Simulation summary

[DFT (r2SCAN)] tetragonal CGeSn2 [P-4m2], at 1.5 GPa: lattice parameter along the a axis = 3.907 Å, c-axis length = 5.630 Å, ρ = 6.224 g/cc, mean NN distance = 2.348 Å, minimum first-shell distance around Ge = 2.550 Å, d_max from Ge to its first coordination shell = 2.550 Å
[DFT (r2SCAN)] Mg5Hg2SeTe6 [Imm2]: atomic volume = 33.1 Å³/atom
[DFT-PBE] triclinic SiO2 (silica) [P1], -3.6% biaxial strain in the (001) plane, other dimensions held (remark: doubtful): direction-averaged hole mass m_h (harmonic mean) = 4.537 m₀
[DFT (LDA)] InScO3 [R3c]: Hill-averaged shear modulus G_H = 74.02 GPa, polycrystalline Young's modulus (Hill) = 196.4 GPa, C11 = 315.5 GPa, C12 = 168.1 GPa, C13 = 130.2 GPa
[PET-OMat-S (machine-learned potential)] AuTe2I [Pmma], -1.2% biaxial strain in the (001) plane: energy difference ΔE with respect to the unstrained lattice = 1.703 meV per atom, average in-plane stress (σ_xx + σ_yy)/2 (tensile > 0) = -0.714 GPa
[DFT (r2SCAN)] tetragonal IrRu [P4/mmm] (remark: without LO-TO splitting): maximum zone-center phonon frequency (no LO-TO splitting) = 174 cm⁻¹
[r2SCAN+rVV10] monoclinic As4SSb2Te8 [C2/m]: average nearest-neighbor distance at the 6-coordinate As site = 2.863 Å
[PBE+D3(BJ)] cubic Sn (tin) [Fd-3m], at 8 GPa: atomic volume = 30.8 Å³/atom; vs experimental value: Sn (Fd-3m) at ambient pressure: volume = 34.19 Å³/atom (diffraction)